Simulation summary

formula  symmetry  system  theory  remark  calculated band gap [eV]  experiment
orthorhombic CoNiRu  Imm2  -  RPBE  -  0.00  -
trigonal PbGeCSi  P3m1  -  optB88-vdW  -  0.00  -
CoCuGeSi  Pmc21  (010) surface, 17.2 Å film  DFT-PBEsol  -  0.00  -
rutile germania(100)  -  slab thickness = 8.9 Å  DFT-HSE06  -  3.70  bulk GeO2 (rutile, P42/mnm): band gap = 4.68 eV
rhombohedral CdZnO2(11-20)  R3m  slab thickness = 6.9 Å  DFT-HSE06  -  2.20  -
orthorhombic TlTaS3(010)  Pnma  slab thickness = 5.2 Å  HSE06@PBE  -  2.26  bulk TlTaS3 (chain structure of edge-sharing double octahedra, Pnma): band gap = 0.78 eV (powder, optical measurement)
trigonal MgZnO2(11-20)  P3m1  slab thickness = 9.9 Å  PBE0@PBE  -  4.51  Mg0.5Zn0.5O (alloy): band gap = 4.5 eV (film, metastable solid solution)
Zr2NbC2N  P-3m1  -  DFT-PBEsol  -  0.00  -
Mg3ZnSeS3  Cm  -  HSE06@PBE  -  3.65  -
monoclinic GeSiN2O(001)  P21  slab thickness = 14.4 Å  revPBE  -  2.84  -
K2NaCl3  I4/mmm  -  DFT-PBE  -  4.84  -
wurtzite InN  P63mc  (11-20) surface, 7.1 Å film  DFT-PBE  -  0.58  bulk InN (P63mc): band gap = 0.71 eV (10 K)
alpha-antimony(III) telluride  -  free-standing 2D crystal, 3-layer slab  PBE+D3(BJ)  -  0.27  bulk Sb2Te3 (rhombohedral tetradymite-type, R-3m): band gap = 0.26 eV (4.2 K, tunnelling spectroscopy)
LiHg3  -  (0001) film, about 7 Å thick  DFT-r2SCAN  -  0.00  -
CdI2-type hafnium disulphide  -  free-standing 2D crystal, 3-layer slab  PBE0@PBE  -  2.67  bulk HfS2 (1T octahedral layered, P-3m1): band gap = 1.96 eV
Li2ScBiS4  C2/m  (010) surface, 5.7 Å film  DFT-PBE  -  0.77  -
rhombohedral Fe4GeSi3  R3  -  DFT-PBE  doubtful: the gap is so narrow that the bands may be crossed or inverted  0.11  -
ZrTi2C3  P-3m1  -  DFT-r2SCAN  -  0.00  -
AlBSb2  R3m  (11-20) surface, 8.0 Å film  DFT-PBEsol  -  0.34  -
triclinic Al5In3O12  P1  -  DFT-PBE  -  2.67  -
rock-salt lead(II) selenide  Fm-3m  -  DFT (LDA)  -  0.31  band gap = 0.27 eV (powder, diffuse reflectance)
gamma-germanium(IV) nitride  -  -  GLLB-SC  -  3.39  -
2H-silicon carbide(10-10)  P63mc  film thickness: 10.7 Å, termination: H  DFT-PBE  -  2.76  bulk SiC (2H, P63mc): band gap = 3.2 eV
MgTa2O6  P42/mnm  (001) surface, 13.8 Å film  DFT-PBE  -  2.74  bulk MgTa2O6 (P42/mnm): band gap = 4.28 eV (absorption edge in optical transmission)
orthorhombic Ta3Ge2Si4  C222  -  optB88-vdW  -  0.00  -
MgZnS2  R3m  (11-20) surface, 5.8 Å film  HSE06@PBE  -  3.92  -
B11 TiAg(100)  P4/nmm  slab thickness = 5.8 Å  DFT-PBE  -  0.00  -
rock-salt strontia(110)  Fm-3m  slab thickness = 7.2 Å  DFT-HSE06  -  2.83  bulk SrO (Fm-3m): band gap = 5.7 eV
rhombohedral MgRuN2(11-20)  R3m  slab thickness = 9.8 Å  DFT-PBE  doubtful: the gap is so narrow that the bands may be crossed or inverted  0.09  -
monoclinic In2TeSe  Cm  free-standing 2D crystal, 2-layer slab  r2SCAN+D3(BJ)  -  1.30  -
trigonal Ga3P2Sb  P3m1  -  DFT-PBE  -  0.00  Ga3P2Sb (alloy, F-43m): band gap = 1.65 eV (film)
rhombohedral In2SeS  R3m  -  BLYP+D3(BJ)  -  0.29  -